Simulation summary

crystal	space group	theory	remark	energy of formation [eV/atom]	experimental value
MgPt4Zn3	I4/mmm	SOGGA	-	-0.6	-
IrSnTe4	P2/m, #10	r²SCAN+D3(BJ)	-	-0.3	-
CsNaTlBi	R3m, #160	optB86b-vdW	doubtful: it includes the strain energy of another functional's geometry	-0.3	-
Zn3SnCd6S2Te8	P1, #1	PBEsol	-	-0.4	-
KPdAu3C6N6	P312, #149	BEEF-vdW	doubtful: a missing or small moment may come from starting with too little spin, or none	0.2	-
ZrMo3S6Te2	P3m1	rMS-RPBEl	doubtful: it includes the strain energy of another functional's geometry	-0.7	-
InAl4Sb4As	I-4, #82	PBEsol	-	-0.2	-
BaNbO3	P6_3/mmc, #194	r2SCAN	-	-3.1	-
Cu5SnPb	P4/mmm, #123	TM	doubtful: it includes the strain energy of another functional's geometry	0.2	-
cubic double perovskite Sr2WCdO6	Fm-3m	r2SCAN	-	-2.6	-
Al4SbAs3	Amm2	PBEsol	-	-0.3	-
TiNiCu2	F-43m, #216	LDA	doubtful: it includes the strain energy of another functional's geometry	-0.2	-
MgGeZn2O4	I-42m, #121	TM	doubtful: it includes the strain energy of another functional's geometry	-1.5	-
Ni3B	I-42m, #121	PBEsol	-	-0.3	Ni3B (orthorhombic, Pnma): formation enthalpy -88.9 kJ/mol, or -0.23 eV/atom (298 K)
Pb2Zn2SeTe3	P-4m2, #115	MACE-MPA-0 (machine-learned potential)	-	-0.3	-
PtIn2	I4/mcm	HSE06	-	-0.5	-
BaNbP2	R-3m, #166	WC	doubtful: it includes the strain energy of another functional's geometry	-0.8	-
Pb4SnSe5	R-3m, #166	MACE-MPA-0 (machine-learned potential)	-	-0.5	-
ScTlS2O8	P-3m1, #164	BLYP	-	-1.8	-
Au6CdSb	Pmm2, #25	PBEsol+D3(BJ)	doubtful: it includes the strain energy of another functional's geometry	-0.1	-
HfSn3S8	P3m1, #156	HSE06+D3(BJ)	doubtful: it includes the strain energy of another functional's geometry	-0.9	-
Ti7CoCu8	Pmm2, #25	MACE-MPA-0 (machine-learned potential)	-	-0.1	-
TaMn2B4	Immm, #71	PET-OMat-S (machine-learned potential)	-	-0.6	-
PdPt6Ni5	Immm, #71	PBEsol	-	-0.1	-
Ba2SrMgTe4	P2/m, #10	HSE06	-	-1.7	-
Ba3ScCa2O9	P-3m1, #164	r2SCAN	-	-2.4	-
BePb4SSe4	I4/m, #87	PBEsol	-	-0.4	-
Ag2SbGaTe4	C2, #5	r²SCAN+D3(BJ)	doubtful: it includes the strain energy of another functional's geometry	-0.1	-
RbKNaP	P6_3mc, #186	rSCAN	-	-0.3	-
Ag12Al5Zn	P-62m, #189	GAM	-	0.0	-
WIrNi4	F-43m, #216	r2SCAN	-	-0.1	-
rutile WO2	-	r²SCAN+D3(BJ)	-	-2.0	WO2 (P21/c): formation enthalpy -2.037 eV/atom (298 K, Kubaschewski thermochemical tables)